First-principles data

Task: estimate the HSE06 hybrid DFT result for Te substituting for Se (site 2 of 4) in Li2ZnSnSe4 [Pc] (1 in 16).
Answer: calculated largest energy gap near the Fermi level 2.497 eV and calculated highest occupied to lowest unoccupied eigenvalue gap 2.497 eV
Measurements on undoped Li2ZnSnSe4 (Pc) find a band gap of 2.0 eV (powder, diffuse reflectance).

Q: What does SevenNet-l3i5 (machine-learned potential) give for Rb2PdPtO4 [Amm2]?
A: The isotropic shear modulus μ (Hill approximation) is 10.67 GPa, the aggregate Young's modulus Y (VRH) is 28.06 GPa, the polycrystalline Poisson's ratio ν (Hill average) is 0.314, the isotropic aggregate VP is 2.853 km s⁻¹, the transverse elastic wave velocity in the polycrystal is 1.484 km s⁻¹ and the Debye characteristic temperature from elastic data is 173.9 K.

Task: estimate the DFT-LDA result for neutral titanium on the zirconium site (TiZr) (site 2 of 2) in a sheet of Zr2TiPdTe8 (36-atom cell, μi = μi(pure element)) (remark: doubtful: it includes the strain energy of another functional's geometry).
Answer: defect formation energy 0.71 eV

Q: What does r2SCAN meta-GGA give for a neutral Mg vacancy (next to 12 Mg) in Mg14ZnGa [P-6m2] (48-atom cell)?
A: The mean outward displacement of first-shell atoms from the defect site is -0.038 Å and the maximum change in position of a host atom is 0.047 Å.

Q: What does MACE-MPA-0 (machine-learned potential) give for a neutral O vacancy (next to 2 Al and 2 Zr) in Al4ZrTiO10 [Amm2] (48-atom cell, from the pure elements)?
A: The defect formation energy is 5.56 eV.

Task: estimate the r2SCAN meta-GGA result for Sr6S5Se [C2/m].
Answer: calculated band gap 2.86 eV

Q: What does SOGGA11 give for a neutral vacancy on the hafnium sublattice (VHf) in Heusler HfCo2Ga (periodic cell with 32 atoms) (remark: doubtful)?
A: The D(E) averaged from about 0.4 eV below to about 0.4 eV above EF is 0.779 states/eV per atom, the spin polarization near the Fermi level is 11.78 %, the net magnetic moment of the simulation cell (spin only) is 3.714 μB and the largest on-site spin moment is 0.302 μB.

Q: What does AM05+U+SOC give for M'-YTaO4 [P2/c]?
A: The calculated largest energy gap near the Fermi level is 3.948 eV and the calculated highest occupied to lowest unoccupied eigenvalue gap is 3.948 eV.
In experiments on it, the optical gap is 5.1 eV (at an unstated temperature, from absorption and luminescence, on a powder).

Q: What does r2SCAN meta-GGA give for Ag5Cu4 [I4/mmm]?
A: The lattice parameter along the a axis is 2.855 Å, the unit-cell parameter c is 32.47 Å, the D_calc is 9.956 g/cm³, the average nearest-neighbor distance ⟨dNN⟩ is 2.648 Å and the shortest interatomic distance d_min is 2.469 Å.

Task: estimate the rSCAN result for a neutral vacancy on the tellurium sublattice (VTe) (next to 4 Cd) in ordered Cd0.4Hg0.6Se0.4Te0.6 [Cm] (periodic cell with 30 atoms).
Answer: calculated highest occupied to lowest unoccupied eigenvalue gap 0.067 eV

Q: What does vdW-DF3-opt1 give for ordered Al0.5Ga0.5BiV2O8 [P1] (remark: doubtful: it includes the strain energy of another functional's geometry)?
A: The excess enthalpy over a mechanical mixture of P-1 GaBiV2O8 and P-1 AlBiV2O8 is 0.468 meV/atom.

Q: What does PBEsol+DMFT give for ordered WVS3.5Se0.5 [P3m1]?
A: The maximum long-time d-shell magnetic moment in the paramagnetic phase is 0.490 μB and the max. instantaneous d moment is 1.828 μB.

Task: estimate the OFR2 result for a neutral Pt interstitial in BaPt2Al2 [P4/nmm] (30-atom cell, from the pure elements) (remark: doubtful: it includes the strain energy of another functional's geometry).
Answer: defect formation energy 0.19 eV

Q: What does DFT (PBEsol) give for an arsenic substitutional on sulfur (AsS) (next to 1 Th) in Cs2BaThS4 [P2/m] (25% As doping) (remark: doubtful: the moment doesn't fit the electron count, so bands are partly filled on this k-mesh)?
A: The net magnetic moment of the simulation cell (spin only) is 0.600 μB and the largest on-site spin moment is 0.340 μB.

Task: estimate the r2SCAN meta-GGA result for Ca2Ni4CuGe3 [P-4m2].
Answer: lattice parameter along the a axis 4.070 Å and unit-cell parameter c 9.564 Å

Q: What does DFT (PBEsol) give for Mg6LaCu2 [P4/mmm]?
A: The enthalpy of formation is -0.06 eV atom⁻¹.

Q: What does SOGGA give for a molybdenum substitutional on zirconium (MoZr) in orthorhombic SrZrO3 [Pnma] (25% Mo doping) (remark: doubtful: the moment doesn't fit the electron count, so bands are partly filled on this k-mesh)?
A: The net magnetic moment of the simulation cell (spin only) is 1.832 μB and the largest on-site spin moment is 1.343 μB.

Q: What does HSE06 hybrid DFT give for the tetragonal CsTcO4 (001) surface (film 3.5 angstroms in thickness) (remark: doubtful)?
A: The calculated smallest direct gap is 5.541 eV.

Q: What does mBEEF give for the ScMnGe (001) surface [I4/mmm] (film 13.4 angstroms in thickness)?
A: The total magnetic moment per atom is 0.57 μ_B/atom.

Task: estimate the HSE06 hybrid DFT result for the (100) surface of Ta2Au [Fmmm] (9.1 Å film) (remark: doubtful: it includes the strain energy of another functional's geometry).
Answer: surface formation energy 2.47 J/m2

Q: What does DFT (PBEsol) give for the Rh5CuAl4 (110) surface [P4/mmm] (film 6.3 angstroms in thickness)?
A: The work function Φ is 4.89 eV.

Q: What does DFT-LDA give for Ir substituting for Ru in half-Heusler VRuSb [F-43m] (1 in 8) (remark: doubtful: the moment doesn't fit the electron count, so bands are partly filled on this k-mesh)?
A: The net magnetic moment of the simulation cell (spin only) is 0.764 μB and the largest on-site spin moment is 0.119 μB.

Q: What does GFN1-xTB (tight binding) give for a hafnium substitutional on niobium (HfNb) (12-fold site) in Nb5Se4 [I4/m] (1/15 substitution)?
A: The D(E) averaged from about 0.4 eV below to about 0.4 eV above EF is 1.482 states/eV per atom.

Task: estimate the BLYP result for SnPb2CdS4 [P4/mmm].
Answer: atomic volume 27.3 Å3/atom

Task: estimate the DFT (PBEsol) result for Cd substituting for Au (site 1 of 2) in La2Au3Ag [Fmmm] (1 in 18) (remark: doubtful).
Answer: substitution energy E_sub 0.34 eV

Q: What does r2SCAN meta-GGA give for F substituting for O (site 2 of 2) in LiBiZr2O6 [R3] (8.33% F)?
A: The net magnetic moment of the simulation cell (spin only) is 1 μB and the largest on-site spin moment is 0.189 μB.

Task: estimate the DFT-LDA result for a tin substitutional on titanium (SnTi) (site 3 of 3) in Ti5Ga2N3 [R-3m] (20% Sn doping).
Answer: D(E) averaged from about 0.4 eV below to about 0.4 eV above EF 0.382 states/eV per atom

Task: estimate the HSE12s result for a neutral Zr vacancy in CrTi2ZrN4 [P4/mmm] (32-atom cell) (remark: doubtful).
Answer: net magnetic moment of the simulation cell (spin only) 11.33 μB

Task: estimate the HSE06 hybrid DFT result for a neutral native germanium interstitial (Ge_i) in Zn3In2Ge3N8 [Cmm2] (periodic cell with 32 atoms).
Answer: D(E) averaged from about 0.4 eV below to about 0.4 eV above EF 0.110 states/eV per atom

Q: What does HSE12s+SOC give for the (110) surface of CrB-type YGe [Cmcm] (15.8 Å film)?
A: The calculated band gap is 0.00 eV.
Measurements on bulk YGe (Cmcm) find a band gap of 0 eV (metallic, no gap).

Q: What does HSE06 hybrid DFT give for an indium substitutional on tin (InSn) in Y4SnBi2 [I-42d] (1/4 substitution)?
A: The substitution energy E_sub is 0.71 eV.

Q: What does HSE06 hybrid DFT give for the (11-20) surface of CaCoNi2Ga4 [R-3m] (10.0 Å film) (remark: doubtful: it includes the strain energy of another functional's geometry)?
A: The surface formation energy is 1.27 J/m2.